First-principles data

HSE12s predicts that D019 Mn3Ga (P63/mmc, hexagonal) has a computed bandgap of 0.0 eV. Experiment gives Mn3Ga (tetragonal DO22, I4/mmm) a band gap of 0 eV (a metal, no gap). DFT-HSE06 gives ZnAl4As4S (R3m) (-2.4% biaxial strain in the (0001) plane) a computed min. direct gap of 2.252 eV, a direction-averaged hole mass m_h (harmonic mean) of 0.333 m0, a strain energy of 13.82 meV atom⁻¹ and an average in-plane stress (σ_xx + σ_yy)/2 (tensile > 0) of -4.248 GPa. DFT-PBEsol predicts that Ti2Cu7 (Fmmm) (on the lattice of Ti2Co7) has a mean nearest-neighbour (NN) spacing of 2.322 angstrom and a mean radius of the first coordination shell around the copper site of 2.520 angstrom. DFT-r2SCAN predicts that L21 MnCo2Sn (+3% [110] uniaxial strain) has a volume per atom of 13 A^3/atom. In experiments on unstrained MnCo2Sn (Fm-3m), the volume is 13.57 Å³/atom (diffraction). DFT-r2SCAN predicts that In4O3 (I4/mmm, tetragonal) has a near-Fermi-level density of states (DOS, window half-width ≈ 0.2 eV) of 0.280 states/eV per atom. rVV10 gives C5H4O3 (P21/c, monoclinic) (remark: doubtful) a direction-averaged hole mass m_h (harmonic mean) of 9.136 m0. DFT-r2SCAN predicts that MoNO5 (C2/c, monoclinic) (at a pressure of 4 GPa) has a cell parameter a of 7.100 angstrom, a lattice constant b of 6.550 angstrom, a c-axis lattice parameter of 7.179 angstrom, a ρ of 4.436 g/cm³, a mean nearest-neighbour (NN) spacing of 1.512 angstrom and an average of the 4 shortest interatomic distances from the N site of 1.372 angstrom. DFT-r2SCAN gives PbSn5Te6 (C2/m, monoclinic) a ΔH_f of -0.3 eV/atom.